{"compound": "Tl2PdHgF6", "space_group": "C2/m", "method": "r2SCAN meta-GGA", "remark": "doubtful: two programs disagree under PBEsol", "calculated direct gap Eg,dir [eV]": 1.817}
{"compound": "ZrV3C4", "space_group": "Pmmm", "method": "OFR2", "average volume per atom [Å³ per atom]": 9.9}
{"compound": "LaSc₃S₄", "space_group": "Pm3̄m, #221", "system": "+1.5% biaxial strain parallel to (001)", "method": "r2SCAN meta-GGA", "crystal density [g/cm3]": 4.032, "mean nearest-neighbor separation [Å]": 2.711, "shortest center-to-vertex distance in the S coordination polyhedron [Å]": 2.711, "maximum distance from S to its first-shell neighbors [Å]": 2.763, "out-of-plane strain normal to (001) [%]": -0.371}
{"compound": "RbNa₂SbSeS₃", "space_group": "Cm, #8", "method": "PET-OMAD-S+D3(BJ) (machine-learned potential)", "heat of formation [eV per atom]": -0.89}
{"compound": "ScAlN₂", "space_group": "R3̄m, #166", "system": "+3% (0001) biaxial strain, out-of-plane dimension fixed", "method": "DFT (PBEsol)", "calculated direct gap Eg,dir [eV]": 1.671}
{"compound": "ScCo2Sn", "space_group": "Fm-3m", "system": "at 15 GPa", "experimental value": "ScCo2Sn (Fm-3m) at ambient pressure: saturation moment per atom = 0.255 μB (at 4.2 or 5 K)", "method": "OFR2", "net spin moment [μB per atom]": 0.26}
{"compound": "Au2InBS4", "space_group": "I-4", "method": "PET-OMat-S (machine-learned potential)", "lowest zone-centre optic mode frequency (negative when imaginary) [cm^-1]": -31.24}
{"compound": "TiIrCoGe", "space_group": "I-4m2", "system": "-1% uniaxial strain along [001]", "method": "r2SCAN meta-GGA", "strain energy [meV/atom]": 1.093, "uniaxial stress (tension positive) [GPa]": -2.637}
{"compound": "La₄O", "space_group": "Pm3̄m, #221", "system": "-2.4% (110) biaxial strain, out-of-plane dimension fixed", "method": "DFT (PBEsol)", "mean density of states in a window of roughly ±0.2 eV centred on EF [states/eV per atom]": 1.005, "strain energy [meV/atom]": 13.39, "mean in-plane stress σ∥ (positive = tensile) [GPa]": -3.514}
{"compound": "Nb2Cr3Co", "space_group": "R-3m", "method": "r2SCAN-L", "mean density of states in a window of roughly ±0.2 eV centred on EF [states/eV per atom]": 1.571}
{"compound": "MgGa₂SeS₂Te", "space_group": "P1, #1", "method": "PET-OMat-S (machine-learned potential)", "heat of formation [eV per atom]": -0.75}
{"compound": "CaB₂SiS₆", "space_group": "P1, #1", "method": "vdW-DF3-opt1", "effective mass of electrons [mₑ]": 0.46}
{"compound": "MoO2", "space_group": "P42/mnm", "system": "on the lattice of VO2", "method": "PBEsol+SOC", "calculated Eg [eV]": 0.00}
{"compound": "AlBN₂", "space_group": "Cm, #8", "method": "r2SCAN+rVV10", "average volume per atom [Å³ per atom]": 8.6}
{"compound": "Zr4LiCu", "space_group": "Cmmm", "method": "r2SCAN meta-GGA", "average volume per atom [Å³ per atom]": 19.8}
{"compound": "MgZn₅S₄Te₂", "space_group": "P3m1, #156", "method": "PET-MAD-S 1.6 (machine-learned potential)", "remark": "without LO-TO splitting", "top zone-centre optical mode [cm^-1]": 343}
{"compound": "W2RuCuAl8", "space_group": "P312", "method": "MACE-MPA-0 (machine-learned potential)", "K0 [GPa]": 141}
{"compound": "Ca₃Se₂Te", "space_group": "P3̄m1, #164", "method": "PET-OMat-S+D3(BJ) (machine-learned potential)", "heat of formation [eV per atom]": -1.95}
{"compound": "TiMnRhSn", "space_group": "F4̄3m, #216", "method": "HISS", "calculated Eg [eV]": 0.96}
{"compound": "fcc Au", "system": "ε_[111] = +1.5%, uniaxial", "experimental value": "unstrained Au (Fm-3m): volume = 16.88 Å³/atom (293 K, diffraction)", "method": "r2SCAN meta-GGA", "remark": "doubtful: the k-mesh, or the interpolation on it, may be too coarse", "average volume per atom [Å³ per atom]": 17.6}
{"compound": "hexagonal MoP", "system": "+1.5% biaxial strain parallel to (0001)", "method": "r2SCAN meta-GGA", "ab-plane electron-phonon resistivity at 300 K [μΩ-cm]": 13.49, "phonon resistivity ρph parallel to c at T = 300 K [μΩ-cm]": 9.852, "electron-phonon interaction constant lambda": 0.283, "mean free path of electrons at 300 K [nm]": 9.818}
{"compound": "HgInNO", "space_group": "Pmc2₁, #26", "method": "r2SCAN meta-GGA", "lowest zone-centre optic mode frequency (negative when imaginary) [cm^-1]": 38.12}
{"compound": "MgVO₃", "space_group": "Cmcm, #63", "system": "ε_[001] = -3%, uniaxial", "method": "AM05", "net spin moment [μB per atom]": 0.20}
{"compound": "YTaAs", "space_group": "I4/mmm, #139", "method": "HSEsol", "remark": "without LO-TO splitting", "top zone-centre optical mode [cm^-1]": 229}
{"compound": "Cd3Zn2S3Se2", "space_group": "R3m", "method": "LAK", "calculated direct gap Eg,dir [eV]": 1.990}
{"compound": "CaZn₃O₄", "space_group": "P4̄m2, #115", "method": "TASK", "effective mass of electrons [mₑ]": 0.34}
{"compound": "Sr₂NBr", "space_group": "R3m, #160", "method": "RS-DDH", "calculated direct gap Eg,dir [eV]": 3.368}
{"compound": "NbRh", "space_group": "P2/m", "system": "at 6 GPa", "method": "r2SCAN meta-GGA", "lowest zone-centre optic mode frequency (negative when imaginary) [cm^-1]": 80.81}
{"compound": "Mn₂Al", "space_group": "I4/mcm, #140", "method": "r2SCAN meta-GGA", "remark": "not the ground state; doubtful", "crystal density [g/cm3]": 6.204, "mean nearest-neighbor separation [Å]": 2.112, "lattice parameter a [Å]": 5.525, "cell length c [Å]": 4.800, "mean bond length between the Al site and its 10 nearest neighbours [Å]": 2.471}
{"compound": "BaFCl", "space_group": "P4/nmm, #129", "system": "lattice fixed to that of EuFCl", "method": "HSE06 hybrid DFT", "calculated Eg [eV]": 6.47}
{"compound": "Zn₂InN", "space_group": "P6₃/mmc, #194", "method": "PET-MAD-S 1.6 (machine-learned potential)", "remark": "doubtful: the cell is unstable against strain in DFT", "elastic constant C11 [GPa]": 132.9, "elastic constant C12 [GPa]": 87.73, "elastic constant C13 [GPa]": 42.08, "elastic constant C33 [GPa]": 125.9, "elastic constant C44 [GPa]": -28.94}
{"compound": "Si₃C", "space_group": "P6₃mc, #186", "method": "DFT (PBEsol)", "heat of formation [eV per atom]": 0.27}